PBEsol predicts that hcp Hf [No. 194] (+1.5% biaxial strain in the (10-10) plane) has a mean atomic volume of 21.9 Å³/atom. In experiments on unstrained Hf (P63/mmc), the volume is 22.38 Å³/atom (diffraction).
r2SCAN predicts that orthorhombic Pt3 Rb2 S4 [No. 69] has a mean atomic volume of 25.4 Å³/atom. As measured, Pt3 Rb2 S4 (Fmmm) has a volume of 25.59 Å³/atom (diffraction).
PBEsol gives cubic Bi1 F6 K2 Rb1 [No. 225] a mean atomic volume of 22.7 Å³/atom.
PBEsol gives NbMoCo2Si2 [Pmn21] a mean atomic volume of 12.7 Å³/atom.
r2SCAN gives hexagonal In2 P2 Sr1 [No. 194] a mean atomic volume of 26.3 Å³/atom. Experiment gives In2 P2 Sr1 (P63/mmc) a volume of 25.86 Å³/atom (90 K, diffraction).
PBE predicts that cubic H3 K1 Ti1 [No. 221] (remark: not the ground state) has a mean atomic volume of 12.7 Å³/atom.
r2SCAN predicts that trigonal C3 Nb1 Ta1 W1 [No. 156] (-0.75% uniaxial strain along [0001]) has a mean atomic volume of 10.9 Å³/atom.
revTPSS gives monoclinic Mo2 Nb1 W1 [No. 10] (-2% biaxial strain in the (001) plane) a mean atomic volume of 15.7 Å³/atom.
GFN1-xTB (tight binding) gives beta-Ti a mean atomic volume of 17.7 Å³/atom. In the lab, Ti (Im-3m) shows a volume of 17.68 Å³/atom (298 K, diffraction).
PET-MAD-S 1.6+D3(BJ) (machine-learned potential) predicts that monoclinic Al1 As2 I2 Ta1 [No. 6] (at 1 GPa) has a mean atomic volume of 25.9 Å³/atom.
r2SCAN gives β′-AgZn a mean atomic volume of 15.6 Å³/atom. Experimentally, AgZn (Pm-3m) has a volume of 15.72 Å³/atom (diffraction).
PBEsol gives hcp Zn [P63/mmc] (at 2 GPa) a mean atomic volume of 13.9 Å³/atom. Experimentally, Zn (P63/mmc) at ambient pressure has a volume of 15.21 Å³/atom (diffraction).
CHGNet 0.3.0 (machine-learned potential) predicts that monoclinic F1 O1 V1 [No. 14] (-0.5% uniaxial strain along [001]) has a mean atomic volume of 10.8 Å³/atom.
LDA predicts that tetragonal Cr1 Cu1 Te2 [No. 115] (+2% uniaxial strain along [100]) has a mean atomic volume of 25.8 Å³/atom.
PBE predicts that L12 NbZn₃ has a mean atomic volume of 15.2 Å³/atom. As measured, NbZn3 (Pm-3m) has a volume of 15.22 Å³/atom (diffraction).
PBE gives Hf3NbN4 [R-3m] (-3% biaxial strain in the (0001) plane) a mean atomic volume of 11.1 Å³/atom.
rev-vdW-DF2 gives monoclinic H12 N6 Ni1 O4 [No. 12] (+2.4% uniaxial strain along [010]) a mean atomic volume of 8.2 Å³/atom.
PBE predicts that A15 Nb₃Ga (+3% uniaxial strain along [001]) has a mean atomic volume of 17.5 Å³/atom. Measurements on unstrained Nb3Ga (Pm-3n) find a volume of 17.21 Å³/atom (diffraction).
MS2 predicts that rhombohedral C1 Ga2 S1 [No. 160] (+2% uniaxial strain along [0001]) has a mean atomic volume of 16.6 Å³/atom.
PBEsol predicts that rhombohedral Al4 Ir1 Pt3 [No. 146] (-1% uniaxial strain along [0001]) has a mean atomic volume of 14.3 Å³/atom.
PBEsol gives trigonal Mo2 Ru3 [No. 164] (at 5 GPa) a mean atomic volume of 14.0 Å³/atom.
PBE predicts that rhombohedral Mn1 Ni6 O8 [No. 166] has a mean atomic volume of 9.7 Å³/atom. Experiment gives Mn1 Ni6 O8 (Fm-3m) a volume of 9.60 Å³/atom (diffraction).
PBE gives monoclinic Ge1 O6 Si2 [No. 5] (+1.6% biaxial strain in the (010) plane) a mean atomic volume of 14.0 Å³/atom.
SevenNet-l3i5 (machine-learned potential) gives rhombohedral Ga1 In1 O3 [No. 155] a mean atomic volume of 11.6 Å³/atom. Measurements on Ga1 In1 O3 (P63/mmc) find a volume of 11.42 Å³/atom (diffraction).
LDA gives wurtzite AlSb (-3% biaxial strain in the (0001) plane) a mean atomic volume of 27.1 Å³/atom. When unstrained AlSb (F-43m) is measured, the volume is 28.86 Å³/atom (diffraction).
PBEsol predicts that pyrochlore Y₂Mn₂O₇ (-0.75% uniaxial strain along [001]) has a mean atomic volume of 10.8 Å³/atom. When unstrained Y2Mn2O7 (Fd-3m) is measured, the volume is 11.06 Å³/atom (298 K, diffraction).
PBEsol gives hexagonal Ge2 Ni6 P1 [No. 189] (+2% biaxial strain in the (0001) plane) a mean atomic volume of 11.4 Å³/atom.
PET-OMat-S (machine-learned potential) predicts that monoclinic Ba1 Ca1 Cd4 Sb4 [No. 10] (+1.5% uniaxial strain along [010]) has a mean atomic volume of 31.9 Å³/atom.
PET-OMat-S (machine-learned potential) predicts that trigonal C1 Hf1 N1 Nb1 [No. 156] has a mean atomic volume of 11.6 Å³/atom.
PET-OMat-S (machine-learned potential) gives tetragonal As2 Ga1 In6 P5 [No. 107] (+2.4% biaxial strain in the (001) plane) a mean atomic volume of 22.6 Å³/atom.
PET-MAD-S 1.6 (machine-learned potential) gives Ni2CuSn [Fm-3m] (+2.4% uniaxial strain along [111]) a mean atomic volume of 13.1 Å³/atom. As measured, unstrained Ni2CuSn (Fm-3m) has a volume of 13.05 Å³/atom (diffraction).
PET-OMat-S (machine-learned potential) predicts that orthorhombic ordered InTe₀.₅S₀.₅ [No. 38] has a mean atomic volume of 30.4 Å³/atom.